Simulation summary

r²SCAN run on CaF2-type CoSi2 finished: electronic density of states near the Fermi level (within about 0.4 eV) = 0.329 states/eV per atom
rev-vdW-DF2 run on monoclinic MoReS2TeSe (space group Pm), superlattice period 2 + 2 finished: electronic density of states near the Fermi level (within about 0.4 eV) = 0.428 states/eV per atom
GGA-PBEsol run on trigonal In2Al2PNSb2 (space group P3m1), superlattice period 1 + 1 finished: electronic density of states near the Fermi level (within about 0.4 eV) = 0.161 states/eV per atom
r²SCAN run on monoclinic BaCaZrNbO6 (space group Cm), superlattice period 1 + 1 (remark: doubtful) finished: electronic density of states near the Fermi level (within about 0.4 eV) = 0.211 states/eV per atom
GGA-PBEsol run on hexagonal Co3Ir (space group P63/mmc) finished: electronic density of states near the Fermi level (within about 0.4 eV) = 1.188 states/eV per atom, degree of spin polarisation around EF = -12.51 %, largest on-site spin moment = 1.668 μ_B
r²SCAN run on CoRhNi2Cu2 (space group P3m1), 1 + 1 superlattice finished: electronic density of states near the Fermi level (within about 0.4 eV) = 0.903 states/eV per atom, degree of spin polarisation around EF = -58.82 %, largest on-site spin moment = 2.040 μ_B
GGA-PBEsol run on Ti (space group Fm-3m) finished: electronic density of states near the Fermi level (within about 0.4 eV) = 1.622 states/eV per atom, Drude plasma energy ħω_p averaged over directions = 6.067 eV, ρ × λ (directional average) = 5.231 10⁻¹⁶ Ω m²; vs observed: Ti (P63/mmc): plasma energy = 2.52 eV (Drude fit by eye to infrared optical constants)
DFT-LDA run on trigonal TaWCN (space group P3m1), superlattice period 4 + 4 finished: electronic density of states near the Fermi level (within about 0.4 eV) = 0.436 states/eV per atom
GGA-PBEsol run on monoclinic ordered PtNiGe0.5Si1.5 (space group Pm) finished: electronic density of states near the Fermi level (within about 0.4 eV) = 0.264 states/eV per atom
GGA-PBEsol run on orthorhombic WVO4 (space group Pnc2) finished: electronic density of states near the Fermi level (within about 0.4 eV) = 0.552 states/eV per atom, degree of spin polarisation around EF = -1.43 %, largest on-site spin moment = 1.370 μ_B
DFT-LDA run on WReSe4 (space group P-6m2) finished: electronic density of states near the Fermi level (within about 0.4 eV) = 0.468 states/eV per atom
r²SCAN run on trigonal CoPt2Cu3 (space group P3m1) finished: electronic density of states near the Fermi level (within about 0.4 eV) = 0.548 states/eV per atom, degree of spin polarisation around EF = -40.42 %, largest on-site spin moment = 2.044 μ_B
DFT-LDA run on hexagonal TaWSe2S2 (space group P-6m2), superlattice period 2 + 2 (remark: doubtful) finished: electronic density of states near the Fermi level (within about 0.4 eV) = 0.384 states/eV per atom
rSCAN run on EuSrAgAuAs2 (space group P3m1), 1 + 1 superlattice finished: electronic density of states near the Fermi level (within about 0.4 eV) = 0.573 states/eV per atom, degree of spin polarisation around EF = 75.79 %, largest on-site spin moment = 6.521 μ_B
LDA (VWN) run on C15 HfNi2 (space group Fd-3m) finished: electronic density of states near the Fermi level (within about 0.4 eV) = 0.789 states/eV per atom
SCAN run on orthorhombic PdAuSn8 (space group C222) finished: electronic density of states near the Fermi level (within about 0.4 eV) = 0.388 states/eV per atom
GGA-PBEsol run on orthorhombic ordered Mo0.5W0.5Si2 (space group Pmmn), superlattice period 2 + 2 finished: electronic density of states near the Fermi level (within about 0.4 eV) = 0.123 states/eV per atom
r²SCAN run on TaVNbCN2 (space group Amm2), 2 + 2 superlattice finished: electronic density of states near the Fermi level (within about 0.4 eV) = 0.281 states/eV per atom
GGA-PBEsol run on HfZrCN (space group P3m1), 2 + 2 superlattice finished: electronic density of states near the Fermi level (within about 0.4 eV) = 0.250 states/eV per atom
GGA-PBE run on trigonal ZrWN2 (space group P-3m1), superlattice period 1 + 1 finished: electronic density of states near the Fermi level (within about 0.4 eV) = 0.321 states/eV per atom
GGA-PBE run on tetragonal ordered VTa0.5Nb0.5O4 (space group P-4m2), superlattice period 1 + 1 finished: electronic density of states near the Fermi level (within about 0.4 eV) = 0.452 states/eV per atom, degree of spin polarisation around EF = 89.28 %, largest on-site spin moment = 1.980 μ_B
RPBE run on Ta2SnPbS4 (space group P-6m2), 2 + 2 superlattice (remark: doubtful) finished: electronic density of states near the Fermi level (within about 0.4 eV) = 0.313 states/eV per atom
DFT-LDA run on TaNbCN (space group P-6m2), 4 + 4 superlattice finished: electronic density of states near the Fermi level (within about 0.4 eV) = 0.463 states/eV per atom
GGA-PBE run on hexagonal ordered W0.5Mo0.5Ni3 (space group P-6m2) finished: electronic density of states near the Fermi level (within about 0.4 eV) = 0.952 states/eV per atom
DFT-LDA run on trigonal EuCd2Sb2 (space group P-3m1) finished: electronic density of states near the Fermi level (within about 0.4 eV) = 0.550 states/eV per atom, degree of spin polarisation around EF = 74.15 %, largest on-site spin moment = 6.790 μ_B
DFT-LDA run on orthorhombic PdPtGeSi (space group Pmn21), superlattice period 2 + 2 finished: electronic density of states near the Fermi level (within about 0.4 eV) = 0.259 states/eV per atom
GGA-PBEsol run on trigonal ordered Hf0.5Zr0.5CrCN (space group P3m1), superlattice period 2 + 2 finished: electronic density of states near the Fermi level (within about 0.4 eV) = 0.662 states/eV per atom, degree of spin polarisation around EF = 49.84 %, largest on-site spin moment = 1.468 μ_B
r²SCAN run on IrNiPtCu3 (space group P3m1), 2 + 2 superlattice finished: electronic density of states near the Fermi level (within about 0.4 eV) = 0.747 states/eV per atom, degree of spin polarisation around EF = -27.11 %, largest on-site spin moment = 0.793 μ_B
TPSS run on LiTi2O3 (space group P-3m1) (remark: doubtful: the average over energy may be far from the value at the Fermi level itself, and can even change the other way) finished: electronic density of states near the Fermi level (within about 0.4 eV) = 0.334 states/eV per atom
GGA-PBEsol run on hexagonal ordered Ta0.5Nb0.5C (space group P-6m2) finished: electronic density of states near the Fermi level (within about 0.4 eV) = 0.417 states/eV per atom
r²SCAN run on tetragonal PtAgCu2 (space group P4/mmm) finished: electronic density of states near the Fermi level (within about 0.4 eV) = 0.289 states/eV per atom
DFT-LDA run on B4N2AsP (space group R3m), 1 + 1 superlattice finished: electronic density of states near the Fermi level (within about 0.4 eV) = 0.052 states/eV per atom